Computed values

[HSE06 hybrid DFT] PbS2 (lead(IV) sulfide) (Pnnm), on the lattice of PbSe2: calculated bandgap = 1.57 eV
[SOGGA] Sc2SnSe4 (C2/m): formation energy = -1.28 eV/atom
[r2SCAN meta-GGA] Sr2Lu2Cu2Se3S3 (Cm): V/N = 22.4 Å³ per atom
[vdW-DF-cx] Mg3Ir2RhSn3 (P-62m): formation energy = -0.37 eV/atom
[DFT-LDA] YRh2NiB (P4/mmm), -2% uniaxial strain along [100]: calculated bandgap = 0.00 eV
[PET-OMat-S (machine-learned potential)] Cu2SiS3 (Imm2): wavenumber of the lowest-lying optical phonon at the Brillouin zone centre (negative if imaginary) = 73.60 cm-1, average κL at 300 K = 4.134 W/m-K, Tr(κL)/3 at 300 K with zero isotopic mass variance = 4.153 W/m-K [measured: Cu2SiS3 (high-temperature form, Cmc21): thermal conductivity 2.3 W/(m K) (300 K)]
[DFT-LDA] SrS2 (strontium disulfide) (C2/c): V/N = 23.6 Å³ per atom
[DFT (PBEsol)] tetragonal germanium disulfide (I-42d): lattice parameter a = 5.589 angstrom, cell parameter along the c axis = 9.004 angstrom, mass density = 3.229 g/cc, avg. NN distance rNN = 2.232 angstrom [measured: a = 5.48, c = 9.14 Å (II); GeS2 (orthorhombic, Fdd2): density 3.01 g/cm³]
[r2SCAN meta-GGA] RbScTe2 (P63/mmc): lattice parameter a = 4.327 angstrom, cell parameter along the c axis = 16.92 angstrom, mass density = 4.669 g/cc, avg. NN distance rNN = 3.133 angstrom, shortest bond length from Sc to its first coordination sphere = 2.970 angstrom, distance from Sc to its farthest first-shell neighbor = 2.970 angstrom
[HSE03] Li5Pd (P-62m), on the lattice of Mg5Pd: calculated bandgap = 0.00 eV
[PET-OMat-S (machine-learned potential)] Hf2CdN (Cmcm): V/N = 16.5 Å³ per atom
[DFT (PBEsol)] TaTiGe2Si2 (C2/m): compression modulus = 152 GPa
[r2SCAN meta-GGA] YCuS2 (R-3m): εs = 9.5
[DFT (PBEsol)] BaTiAs2 (P63/mmc), +1.2% biaxial strain in the (0001) plane: wavenumber of the lowest-lying optical phonon at the Brillouin zone centre (negative if imaginary) = 67.25 cm-1
[DFT (PBEsol)] Pd2Co3In3 (P-62m): wavenumber of the lowest-lying optical phonon at the Brillouin zone centre (negative if imaginary) = -28.74 cm-1
[HSE06 hybrid DFT] BeZnGe2As4 (I-42m) (remark: doubtful: it includes the strain energy of another functional's geometry): formation energy = -0.23 eV/atom
[r2SCAN meta-GGA] MgCd2BeSe4 (Pm): V/N = 25.0 Å³ per atom
[optB88-vdW] TaSi4GeC4 (Cm) (remark: doubtful: it includes the strain energy of another functional's geometry): formation energy = 0.11 eV/atom
[DFT-LDA] YScS2 (P4/mmm): vL (polycrystal) = 6.457 km/s, transverse wave speed cT in a polycrystalline solid = 3.513 km/s, Debye temperature from elastic constants = 441.5 K
[PET-OMAD-S (machine-learned potential)] TiNb2Ir9 (P-3m1): transverse wave speed cT in a polycrystalline solid = 3.162 km/s, Debye temperature from elastic constants = 428.5 K
[DFT-LDA] Ti2ZnSn (P4/mmm): DOS near EF (about ±0.2 eV) = 0.765 states/eV per atom, ⟨vF⟩ = 3.587 10⁵ m/s
[DFT (PBEsol)] cubic perovskite CsHgF3 (Pm-3m), -3.6% biaxial strain in the (111) plane: V/N = 18.7 Å³ per atom [measured: unstrained CsHgF3 (Pm-3m): volume 19.09 Å³/atom (diffraction)]
[HISS] Fe9Ge (C2/m): DOS near EF (about ±0.2 eV) = 0.319 states/eV per atom, spin polarization near the Fermi level = -35.47 %, max. atomic spin moment ms = 2.989 Bohr magnetons
[r2SCAN+SOC] ZrCdAg2 (I-4m2): formation energy = -0.03 eV/atom